Task: estimate the DFT (r2SCAN) result for LaNiGe3 (I4mm).
Answer: heat of formation -0.6 eV/atom

Q: What does r²SCAN+rVV10 give for β-tellurium monoiodide (C2/m, no. 12)?
A: The modulus of rigidity is 9 GPa and the E-modulus is 22 GPa.

Task: estimate the DFT (r2SCAN) result for B3BeTa4 (Amm2, no. 38).
Answer: modulus of rigidity 215 GPa and E-modulus 512 GPa

Task: estimate the hybrid DFT (HSE06) result for Cd2CuGaTe4 (I-42m, no. 121).
Answer: calculated Eg^dir 1.32 eV, ρ 5.74 g/cc and formation energy with respect to competing phases 21 meV/atom

Q: What does r²SCAN+rVV10 give for C5H10N2F2 (C2/c, no. 15)?
A: The magnetization M is 0.0 μB per atom.

Task: estimate the DFT (r2SCAN) result for CMoNb (Fdd2, no. 43).
Answer: incompressibility 273 GPa

Q: What does r²SCAN+rVV10 give for Br2Ca3Si (C2/m, no. 12)?
A: The ρ is 2.96 g/cc, the formation energy with respect to competing phases is 29 meV/atom and the cohesive energy is 3.81 eV/atom.

Q: What does DFT (r2SCAN) give for B4MoTi3 (Pm, no. 6)?
A: The heat of formation is -0.9 eV/atom.

Q: What does rev-vdW-DF2 give for InSiTe3 (R-3, no. 148)?
A: The mean atomic volume is 31 Å^3/atom.

Q: What does hybrid DFT (HSE06) give for B2GeMgO6 (R-3, no. 148)?
A: The calculated band-gap energy is 6.6 eV.

Q: What does DFT (r2SCAN) give for the (101) surface of Ir4Mn (I4/m, no. 87)?
A: The surface energy σ is 2.8 J/m².

Task: estimate the the RPA on formation and cohesion (on r²SCAN's orbitals) result for AlN2Y3 (P63/mmc, no. 194).
Answer: E_coh (RPA) 5.62 eV/atom and RPA-calculated E_form -1.35 eV/atom

Task: estimate the DFT (r2SCAN) result for the (110) surface of MgPRh2 (Pnma, no. 62).
Answer: work function φ 4.4 eV

Task: estimate the DFT (r2SCAN) result for the (310) surface of Mn3Pd7 (C2/m, no. 12).
Answer: work function φ 4.5 eV

Q: What does DFT (r2SCAN) give for Sc2InAl (P4/mmm)?
A: The magnetization M is 0.0 μB per atom.

Task: estimate the DFT (r2SCAN) result for BeN2Sr2 (C2/m, no. 12).
Answer: heat of formation -0.9 eV/atom

Task: estimate the DFT (r2SCAN) result for alpha-sodium molybdate.
Answer: mean atomic volume 13 Å^3/atom
Experiment gives it a volume of 13.50 Å³/atom (298 K, diffraction).

Q: What does DFT (r2SCAN) give for the (21-1) surface of Ti2Ta3W (P-1)?
A: The surface energy σ is 2.5 J/m².

Q: What does DFT (r2SCAN) give for BeS5Zn4 (I-4, no. 82)?
A: The heat of formation is -1.0 eV/atom.

Task: estimate the DFT (r2SCAN) result for N3PTi (C2/c, no. 15).
Answer: heat of formation -1.0 eV/atom

Task: estimate the the RPA on formation and cohesion (on r²SCAN's orbitals) result for O8Sn3Sr2 (P63mc, no. 186).
Answer: E_coh (RPA) 4.79 eV/atom

Task: estimate the DFT (r2SCAN) result for magnesium hexafluorogermanate (R-3, no. 148).
Answer: heat of formation -3.1 eV/atom

Q: What does r²SCAN+DMFT at 600 K with a fixed double counting give for BaCuB2O5 (C2) (double counting: fixed, bands: r2scan, kelvin: 600)?
A: The magnetic-ion contribution to the states at the poorer edge of the DMFT gap (0 if there is no gap or a wide band sets it) is 32 %.

Task: estimate the r²SCAN+rVV10 result for Cd2Hg2S3Te (C2, no. 5).
Answer: mean atomic volume 27 Å^3/atom

Task: estimate the r²SCAN+D4 result for β-tetraphosphorus pentasulfide.
Answer: calculated band-gap energy 2.5 eV

Task: estimate the derived from diffusion Monte Carlo on cohesion (with LDA's fixed nodes) and from the RPA on formation and cohesion (on r²SCAN's orbitals) result for strontium selenite (P21/m, no. 11).
Answer: RPA underbinding in the cohesive energy 0.17 eV/atom

Task: estimate the DFT (r2SCAN) result for Sc2Ni2Pb (Cmmm).
Answer: ρ 7.68 g/cc, formation energy with respect to competing phases 10 meV/atom, cohesive energy 4.53 eV/atom and Fermi-level density of states 0.62 per eV per atom

Task: estimate the DFT (r2SCAN) result for KFe2Al3Si2O10(OH)2 (P1).
Answer: modulus of rigidity 33 GPa and E-modulus 84 GPa

Task: estimate the DFT (r2SCAN) result for the (31-2) surface of Ti5Te8 (C2/m).
Answer: surface energy σ 0.4 J/m²

Task: estimate the hybrid DFT (HSE06) result for Ba2NbO3N (Pnma).
Answer: calculated band-gap energy 4.2 eV

Task: estimate the DFT (r2SCAN) result for Cu3LiSi (R3m, no. 160).
Answer: heat of formation -0.1 eV/atom

Task: estimate the DFT (r2SCAN) result for Cu3Ni4O12Sc (Im-3, no. 204).
Answer: ρ 6.14 g/cc, formation energy with respect to competing phases 41 meV/atom, cohesive energy 4.65 eV/atom and Fermi-level density of states 0.18 per eV per atom